First-principles data

r2SCAN meta-GGA gives the calcium nickel aluminum germanide Ca2Ni3AlGe4 in P-4m2 a field gradient Vzz (Ca) of 1.36 ×10²¹ V/m², a field gradient's asymmetry (Ca) of 0.27, a quadrupole coupling size (Ca) of 1.34 MHz, a highest NQR line (Ca) of 0.285 MHz, a field gradient Vzz (Al) of -0.71 ×10²¹ V/m² and a field gradient's asymmetry (Al) of 0.00.
r2SCAN meta-GGA gives Mg2PdSn2 in C2/m a unscreened plasma energy of free electrons of 4.13 eV, a least unscreened plasma energy over polarisations of 3.48 eV, a lowest plasmon of 13.54 eV, a sunlight absorbed by an opaque piece of 40 %, a daylight through a 10 nm film of 17 % and a width of hyperbolic range of 0.00 eV.
r2SCAN meta-GGA gives intermetallic HfTi2Al5 in I4/mmm a resistivity times mean free path along worst axis of 20.7 ×10⁻¹⁶ Ω m².
r2SCAN meta-GGA gives intermetallic Ba2LaPd4Sn3 in P-4m2 a plasma frequency of 2.88 eV, a rms Fermi velocity of 3.91 ×10⁵ m/s, a resistivity times mean free path of 25.3 ×10⁻¹⁶ Ω m², a lowest plasma frequency of 1.45 eV, a highest plasma frequency of 3.38 eV and a resistivity times mean free path along best axis of 18.3 ×10⁻¹⁶ Ω m².
HSE06 hybrid DFT gives K2Pb3C3O9F2 in P63/mmc a calculated band gap of 4.6 eV. When K2Pb3C3O9F2 (P63/mmc) is measured, the optical gap is 4.32 eV (powder, UV-vis diffuse reflectance).
r2SCAN meta-GGA gives intermetallic Ag5InSn in C2/c a states at the Fermi level of 0.27 per eV per atom.
r2SCAN meta-GGA gives the strontium ruthenium gallium carbide Sr2Ru2Ga2C in C2/m a field gradient Vzz (Sr) of -1.70 ×10²¹ V/m², a field gradient's asymmetry (Sr) of 0.36, a quadrupole coupling size (Sr) of 12.5 MHz, a highest NQR line (Sr) of 2.06 MHz, a field gradient Vzz (Ru) of 5.58 ×10²¹ V/m² and a field gradient's asymmetry (Ru) of 0.29.
r2SCAN meta-GGA predicts that the strontium actinium osmium oxide SrAcOsO6 in P-31c has a Curie temperature of 212 K, a mean field temperature of 269 K, a Curie Weiss temperature of 269 K and a magnon bandwidth of 193 meV.